Calculated properties

LiCa3N (Pm-3m) | r²SCAN | net magnetic moment: 0.0 μB/atom
monoclinic RbTl$_2$Cr$_3$O$_{12}$ (C2/m) | r2SCAN+rVV10 | density: 4.80 g/cm³ | energy above competing phases: 6 meV/atom | cohesive energy: 4.48 eV/atom
monoclinic Rb$_2$SrBeI$_6$ (C2/c) | r²SCAN | formation energy: -1.5 eV/atom
hexagonal CaTaN$_2$ (P6$_3$/mmc) | r²SCAN | formation energy: -1.4 eV/atom; vs experiment: CaTaN2 (R-3m): formation enthalpy -643.7 kJ/mol (powder, high-temperature oxide melt drop solution calorimetry)
orthorhombic WOBr$_3$ (Immm) | r²SCAN | net magnetic moment: 0.0 μB/atom
tetragonal Ti$_2$NbH$_2$ (I4/mmm) | r²SCAN | volume: 11 Å³/atom
triclinic CsSb$_3$O$_4$I$_2$ (P1) | HSE06 | calculated least direct gap: 3.04 eV
Cs2PdBr4 (P4/mmm) | r2SCAN+rVV10 | calculated band gap: 1.6 eV